First-principles data

- In2ScYN4 (space group No. 10), ε_[100] = +0.5%, uniaxial: DFT (PBEsol) volume 13 Å³/atom
- zinc-blende SiGe (space group F-43m): PBE+rVV10L volume 22 Å³/atom
- Co3Ir (space group No. 65), +1.5% equibiaxial strain in (001): SevenNet-l3i5 (machine-learned potential) volume 12 Å³/atom
- SnHfO4 (space group No. 88), under an applied pressure of 8 GPa: DFT (PBEsol) volume 11 Å³/atom
- Cu9NiPt2 (space group No. 123), -1% equibiaxial strain in (110): PW91 volume 12 Å³/atom
- Pt2FeMn (space group No. 47): MACE-MPA-0 (machine-learned potential) volume 14 Å³/atom
- GaScO3 (space group No. 194): DFT-LDA volume 11 Å³/atom
- anatase-type ZrO2, ε_[001] = -1.5%, uniaxial: rigid-ion Morse (force field) volume 14 Å³/atom [lab value: unstrained ZrO2 (P21/c): volume = 11.72 Å³/atom (diffraction)]